Calculated properties

Ti-Ta-Co compound TiTa2Co9 (P4/mmm, No. 123), at 10 GPa
functional: LAK
average DOS within approximately ±0.4 eV of the Fermi level: 0.711 states/eV per atom

Mn-Ta-Fe compound MnTa2Fe (P4/mmm, No. 123)
functional: LDA
ρ: 14.51 g cm⁻³
⟨dNN⟩: 2.599 Å
a: 3.008 Å
unit-cell edge length c: 5.980 Å
Mn-site bond length averaged over the 12 nearest neighbours: 2.731 Å

CuGaI4 (P2/m), at 1.5 GPa
functional: PBE+D3(BJ)
mean atomic volume: 28.7 Å3/atom
experimental value: CuGaI4 (I-4) at ambient pressure: volume 35.91 Å³/atom (diffraction)

calcium nickel fluoride Ca4Ni3F14 (P-62m, No. 189)
functional: r2SCAN
highest spin moment of any atom: 1.750 μ_B

Ba2ZrTiO6 (Fm-3m)
functional: LDA
calculated lowest direct bandgap: 2.221 eV

Zr-Cd compound ZrCd2 (I4/mmm, No. 139), (001) biaxial strain, ε = +1.5%
functional: PBE
average DOS within approximately ±0.2 eV of the Fermi level: 0.692 states/eV per atom
avg. Fermi velocity vF: 4.969 10⁵ m/s
E_strained − E_unstrained: 2.698 meV/atom
mean biaxial stress (tension positive): 1.283 GPa

indium gallium aluminum arsenide In3Ga2Al2As7 (R3m, No. 160), (0001) biaxial strain, ε = +0.5%
functional: PBEsol
strain component in the direction normal to (0001): -0.269 %

zirconium hafnium tantalum germanide Zr2HfTaGe4 (Pmmm, No. 47), (010) plane strained biaxially by +1%, remaining dimensions unchanged
functional: PET-OMAD-S (machine-learned potential)
E_strained − E_unstrained: 4.194 meV/atom
mean biaxial stress (tension positive): 3.635 GPa

iron fluoride FeF3 (Pm-3m, No. 221), (001) biaxial strain, ε = -0.8%
functional: PET-OMat-S (machine-learned potential)
E_strained − E_unstrained: 1.607 meV/atom
mean biaxial stress (tension positive): -2.203 GPa

antiferroelectric orthorhombic HfPbO3, [010] axis strained uniaxially by -1%
functional: CHGNet 0.3.0 (machine-learned potential)
E_strained − E_unstrained: 0.716 meV/atom
tension-positive uniaxial stress: -1.591 GPa

Mn-Fe-Pt compound MnFe2Pt3 (P4/mmm, No. 123)
functional: PET-OMat-S (machine-learned potential)
C44: 95.17 GPa

niobium tungsten oxide NbWO4 (I-4m2, No. 119)
functional: PBE
average DOS within approximately ±0.2 eV of the Fermi level: 0.247 states/eV per atom

MoW2C2Si (Amm2, No. 38), sheared by +4.5% between the [001] and [010] axes
functional: PBE
⟨dNN⟩: 2.256 Å
shortest W nearest-neighbour distance: 2.188 Å
d_max from W to its first coordination shell: 2.219 Å

neighborite (MgNaF3), [100] axis strained uniaxially by +1.5%
functional: HSE03
calculated lowest direct bandgap: 8.919 eV

magnesium zinc sulfide MgZn3S4 (Cm, No. 8)
functional: HSE06@PBE
calculated lowest direct bandgap: 3.364 eV
experimental value: Zn0.75Mg0.25S (alloy, P63mc): band gap 3.95 eV (film, 300 K, optical transmission)

Sc3AlN4 (C2/m), -1.6% biaxial strain in the (001) plane
functional: PBEsol
calculated lowest direct bandgap: 1.364 eV